Calculated properties

compound, symmetry, system, functional, remark, result, expt.
Ti5MoC3N3, P3m1, -, PET-MAD-S 1.6 (machine-learned potential), -, lowest zone-centre optic mode frequency (negative when imaginary) 95.41 cm-1, -
Sc3AuZn3Si2, P-62m, -, DFT (PBEsol), -, lowest zone-centre optic mode frequency (negative when imaginary) 107.7 cm-1; ρph(300 K) in the ab plane 29.13 μΩ-cm; c-axis resistivity due to electron-phonon scattering at 300 K 15.89 μΩ-cm; electron-phonon coupling strength λ 0.136; electronic mean free path at T = 300 K 14.36 nm, -
intermetallic LaZrCu₂Ga₂, "P6̄m2, no. 187", -, PET-MAD-S 1.6 (machine-learned potential), -, lowest zone-centre optic mode frequency (negative when imaginary) 73.88 cm-1, -
intermetallic BaPb₂, "P3̄m1, no. 164", -, HISS, -, lowest zone-centre optic mode frequency (negative when imaginary) 76.48 cm-1, -
half-Heusler HfIrSb, F-43m, -, DFT (LDA), -, lowest zone-centre optic mode frequency (negative when imaginary) 165.8 cm-1, -
cadmium nitride CdN₆, "C2, no. 5", 5 GPa, DFT (r2SCAN), -, lowest zone-centre optic mode frequency (negative when imaginary) 57.31 cm-1; direction-averaged optical dielectric constant 4.029; directionally averaged long-wavelength refractive index 2.007, -
tetragonal HfO₂, -, -1.2% biaxial strain parallel to (100), DFT (PBEsol), doubtful: two programs disagree under PBEsol, lowest zone-centre optic mode frequency (negative when imaginary) 60.03 cm-1, -
hafnon (HfSiO₄), -, -1% biaxial strain parallel to (100), DFT (PBEsol), -, lowest zone-centre optic mode frequency (negative when imaginary) 122.3 cm-1; directionally averaged lattice thermal conductivity κL at 300 K 20.83 W/m-K; phonon thermal conductivity perpendicular to the c-axis at 300 K 20.54 W/m-K; c-axis component of the lattice thermal conductivity tensor at 300 K 21.41 W/m-K; directionally averaged lattice thermal conductivity at 300 K without isotope scattering 20.96 W/m-K, "unstrained HfSiO4 (I41/amd): thermal conductivity 11 W/(m K) (polycrystal, 295 K)"
vanadium sulfide VS₂, "R3̄m, no. 166", "(0001) plane strained biaxially by +1.6%, remaining dimensions unchanged", r2SCAN+D3(BJ), -, lowest zone-centre optic mode frequency (negative when imaginary) 155.2 cm-1, -
hafnium titanium silicide HfTiSi, "P4/nmm, no. 129", -, PET-OMat-S (machine-learned potential), -, lowest zone-centre optic mode frequency (negative when imaginary) 98.85 cm-1, -
B19 IrW, -, -2.25% biaxial strain parallel to (010), DFT (r2SCAN), -, lowest zone-centre optic mode frequency (negative when imaginary) 100.7 cm-1, -
SnLiCsBr₄Cl₂, "C2, no. 5", -, DFT (r2SCAN), -, lowest zone-centre optic mode frequency (negative when imaginary) 27.32 cm-1, -
Cs3AgMoWO8, P3m1, on the lattice of Cs3NaMoWO8, hybrid DFT (HSE06), -, lowest zone-centre optic mode frequency (negative when imaginary) 29.87 cm-1, -
AgSrSCl, "P4/nmm, no. 129", uniaxial strain ε = +1.2% along [001], DFT (PBEsol), -, lowest zone-centre optic mode frequency (negative when imaginary) 44.70 cm-1, -
PtInF6, C2/m, -, rVV10, -, lowest zone-centre optic mode frequency (negative when imaginary) 61.44 cm-1, -
strontium cadmium oxide SrCd₂O₃, "Immm, no. 71", constrained to the SrZn₂O₃ lattice, r2SCAN+D4, -, lowest zone-centre optic mode frequency (negative when imaginary) -212.1 cm-1; direction-averaged optical dielectric constant 4.621; directionally averaged long-wavelength refractive index 2.150, -